Calculated properties

## WMoGeSi3 (space group P4mm), (110) surface, 6.8 Å film
PW91 results
calculated Eg: 0.0 eV

## CoPd intermetallic (space group C2/m)
BLYP results
calculated Eg: 0.0 eV
lab value: Pd0.5Co0.5 (alloy): band gap 0 eV (metallic, no gap)

## Rh2LiAuPb8 intermetallic (space group P422)
DFT-PBE results
calculated Eg: 0.0 eV

## Ge2N2O (space group Imm2), (110) face, thickness t = 11.8 Å
hybrid DFT (HSE06) results
calculated Eg: 3.0 eV

## ordered In0.5Ga0.5Se0.75Te0.25 (space group Pm), 2D form, layer count 2
HSE06@PBE results
calculated Eg: 1.6 eV

## ordered Sb2Se0.5S1.5Te (space group Pm)
PBE+D3(BJ) results
calculated Eg: 0.4 eV

## ordered Al0.5Ga0.5Cl3 (space group C2), 2D form, layer count 2
DFT (LDA) results
calculated Eg: 3.6 eV

## K4ZnAsP (space group R3m)
PBE0@PBE results
calculated Eg: 2.1 eV

## V2WTi intermetallic (space group Fm-3m)
WC results
calculated Eg: 0.0 eV

## alpha-quartz germanium dioxide (space group P3_121), (0001) face, thickness t = 7.6 Å
HSE06@PBE results
calculated Eg: 4.6 eV
lab value: bulk GeO2 (hexagonal, quartz type, P3121): band gap 6.6 eV

## GaAl2PAs2 (space group P3m1), (11-20) surface, 5.9 Å film
HSE06@PBE results
calculated Eg: 1.0 eV

## wolframite-type scandium niobate
DFT-PBE results
remark: doubtful
calculated Eg: 3.5 eV
lab value: band gap 4.8 eV (monoclinic wolframite-type, powder, UV-vis diffuse reflectance)

## In2GaP3 (indium gallium phosphide) (space group Imm2)
rVV10 results
calculated Eg: 0.7 eV

## cesium chloride, slab model of the (110) surface, ca. 14 Å thick
DFT-PBE results
calculated Eg: 4.3 eV

## HfGeO4 (space group I41/a)
DFT-PBEsol results
calculated Eg: 4.1 eV

## Ni2In3 intermetallic (space group P-3m1), (10-10) face, thickness t = 7.5 Å
DFT-PBEsol results
calculated Eg: 0.0 eV

## TiNbSi4 (titanium niobium silicide) (space group P2_1/m), (010) face, thickness t = 5.4 Å
DFT-PBEsol results
calculated Eg: 0.0 eV

## SnPtSe2S2, 2D form
HSEsol results
calculated Eg: 1.5 eV

## PbSiC2 (space group P3m1), (11-20) face, thickness t = 3.4 Å
rSCAN results
calculated Eg: 0.8 eV

## Zr3RuW2Si3, (010) film, about 12 Å thick ({10-10} on the underlying hexagonal axes), with C for the outermost Si
hybrid DFT (HSE06) results
calculated Eg: 0.0 eV

## ordered In0.5Ga0.25Al0.25As (space group Cm)
DFT (LDA) results
remark: doubtful: the gap is so narrow that the bands may be crossed or inverted
calculated Eg: 0.1 eV

## RuPt (space group Pmn21), (100) surface, 6.8 Å film
DFT (r2SCAN) results
calculated Eg: 0.0 eV

## HfWO5 (hafnium tungsten oxide) (space group Pm)
DFT-PBE results
calculated Eg: 0.7 eV

## sylvite (potassium chloride), (001) face, thickness t = 15.6 Å
PBE+D3(BJ) results
calculated Eg: 5.1 eV
lab value: bulk KCl (Fm-3m): band gap 8.7 eV

## CoAgIr intermetallic (space group Imm2), (100) face, thickness t = 4.0 Å
DFT-PBEsol results
calculated Eg: 0.0 eV

## CsI3 (space group Pnma), (010) surface, 17.0 Å film
DFT-PBEsol results
calculated Eg: 1.8 eV
lab value: bulk CsI3 (Pnma): band gap 1.79 eV (single crystal)

## Be2CdZnTe3Se (space group Cm), (010) surface, 8.2 Å film
DFT (LDA) results
calculated Eg: 2.2 eV

## YScAlN3 (yttrium scandium aluminum nitride) (space group P3m1), (11-20) face, thickness t = 4.8 Å
hybrid DFT (HSE06) results
calculated Eg: 1.5 eV

## calcium hydride (space group Fm-3m), (110) face, thickness t = 5.7 Å
DFT-PBEsol results
calculated Eg: 1.3 eV

## tetrataenite (NiFe), (110) face, thickness t = 3.5 Å
RPBE results
calculated Eg: 0.0 eV

## lithium fluoride (space group Fm-3m)
GW (G₀W₀@PBE) results
calculated Eg: 13.2 eV
lab value: band gap 14.0 eV

## zinc telluride (space group F-43m), (110) face, thickness t = 10.7 Å
DFT-PBEsol results
calculated Eg: 1.7 eV
lab value: bulk ZnTe (F-43m): band gap 2.26 eV (bulk)